Calculations on CdZnSSe (R3m) with DFT (PBE) yield a volume of 24.8 Å³/atom.

With SevenNet-l3i5 (machine-learned potential), we obtain for IrNi5Cu2Al8 (Cmmm) (biaxial ε_∥ = -1%, (001) plane) a volume of 12.5 Å³/atom.

With r2SCAN+rVV10, we obtain for Al3PAs2 (Imm2) a volume of 21.9 Å³/atom.

Calculations on calcium nitride fluoride (P-3m1) with PBE+D3(BJ) yield a volume of 15.4 Å³/atom.

Calculations on Bi3Sb (Cm) (+0.75% uniaxial strain parallel to [100]) with optB88-vdW yield a volume of 37.3 Å³/atom.

As measured, ZrN (Fm-3m) has a volume of 11.99 Å³/atom (diffraction). Calculations on rock-salt ZrN (Fm-3m) with DFT (LDA) yield a volume of 11.6 Å³/atom.

Calculations on Zr2HfSiO8 (I-4) with DFT (PBE) yield a volume of 10.9 Å³/atom.

Calculations on LiLaSn2O6 (Pmm2) with MACE-MPA-0 (machine-learned potential) yield a volume of 13.6 Å³/atom.

Calculations on Zr8CN7 (C2/m) (+2.4% uniaxial strain parallel to [100]) with PET-MAD-S 1.6 (machine-learned potential) yield a volume of 12.4 Å³/atom.

With DFT (r2SCAN), we obtain for SrTiPt2Ga2 (Imm2) a volume of 19.6 Å³/atom.

Calculations on SiGe3O8 (C2) with DFT (PBE) yield a volume of 15.4 Å³/atom.

Calculations on TlPbCrF6 (P-31c) with PBE+U yield a volume of 17.5 Å³/atom.

With DFT (PBE), we obtain for dicobalt germanide (Pnma) (-0.75% uniaxial strain parallel to [100]) a volume of 11.6 Å³/atom.

As measured, unstrained Zn3P2O8 (C2/c) has a volume of 12.80 Å³/atom (diffraction). Calculations on γ-Zn3P2O8 (+2% uniaxial strain parallel to [010]) with PET-OMAD-S (machine-learned potential) yield a volume of 12.4 Å³/atom.

Calculations on In7N2P3As2 (Cm) with DFT (PBEsol) yield a volume of 22.6 Å³/atom.

With PET-OMAD-S (machine-learned potential), we obtain for Ga2AlN3 (Cm) (biaxial ε_∥ = -4.5%, (100) plane) a volume of 10.5 Å³/atom.

Calculations on VMoS2Se2 (P3m1) (-0.75% biaxial strain in the (0001) plane) with PBE+D3(BJ) yield a volume of 17.9 Å³/atom.

Calculations on SiGe5N8 (Pm) (biaxial ε_∥ = +0.8%, (001) plane) with PET-OMat-S (machine-learned potential) yield a volume of 12.5 Å³/atom.

Calculations on SnSi2Ge3 (I-4m2) with MACE-MPA-0 (machine-learned potential) yield a volume of 23.9 Å³/atom.

Calculations on HfNbCN (P4/mmm) with DFT (r2SCAN) yield a volume of 11.5 Å³/atom.

As measured, CuZn (Pm-3m) has a volume of 12.77 Å³/atom (diffraction). Calculations on beta-brass (CuZn) (Pm-3m) with DFT (r2SCAN) yield a volume of 12.5 Å³/atom.

Calculations on Ga6AlSb2As5 (Cm) with DFT (PBE) yield a volume of 25.5 Å³/atom.

With GFN1-xTB (tight binding), we obtain for SnCSi6 (R3m) a volume of 19.8 Å³/atom.

Calculations on Co2RuO4 (Imma) (-1% uniaxial strain parallel to [010]) with CHGNet 0.3.0 (machine-learned potential) yield a volume of 10.5 Å³/atom.

Experiment gives ZnCO3 (R-3c) at ambient pressure a volume of 9.39 Å³/atom (diffraction). With MACE-MPA-0 (machine-learned potential), we obtain for smithsonite (ZnCO3) (R-3c) (at 15 GPa) a volume of 8.9 Å³/atom.

Calculations on W3MoSe8 (Pmm2) (-1.5% biaxial strain in the (010) plane) with GFN1-xTB (tight binding) yield a volume of 18.6 Å³/atom.

Calculations on GaAl2As2Sb (P3m1) with vdW-DF-cx yield a volume of 25.7 Å³/atom.

With GFN1-xTB (tight binding), we obtain for CoNi3Si8 (C2/m) (biaxial ε_∥ = -0.75%, (010) plane) a volume of 14.5 Å³/atom.

Calculations on NbVNi6 (C2/m) with vdW-DF-C09 yield a volume of 11.4 Å³/atom.

Measurements on In2Ge2O7 (C2/m) at ambient pressure find a volume of 12.73 Å³/atom (300 K, diffraction). Calculations on thortveitite-type indium germanate (pressure: 6 GPa) with DFT (PBEsol) yield a volume of 12.5 Å³/atom.

With DFT (PBEsol), we obtain for Li8PtO6 (R-3) (at 2.5 GPa) a volume of 8.2 Å³/atom.

Calculations on Zn4ZrN2As2 (P4/mmm) with DFT (PBEsol) yield a volume of 15.1 Å³/atom.